Computed values

Experimentally, unstrained YSn3 (Pm-3m) has a Debye temperature of 210 K (calorimetric). With DFT (r2SCAN), we obtain for cubic YSn3 (with the lattice vectors of YIn3) an elastic constant C44 of 37.31 GPa, a Poisson's ratio (Hill average) of 0.364, a longitudinal speed of sound in a polycrystal of 3.825 km/s, a transverse speed of sound in a polycrystal of 1.767 km/s and an elastic Debye temperature of 203.8 K.
With DFT (PBE), we obtain for MgCu2O4 in Fd-3m, #227 a density of states within about 0.4 eV of the Fermi level of 0.390 states/eV per atom, a spin polarisation near the Fermi level of 2.86 % and a largest spin moment on one atom of 0.877 μB.
Calculations on YSc2In2N5 in Cm (+2% biaxial strain in the (001) plane) with DFT (PBEsol) yield an electron effective mass of 0.50 electron masses.
Measurements on SrTiO3 (Pm-3m) find a band gap of 3.3 eV (perovskite). Calculations on cubic strontium titanate with PBE0 yield a calculated band gap of 4.03 eV.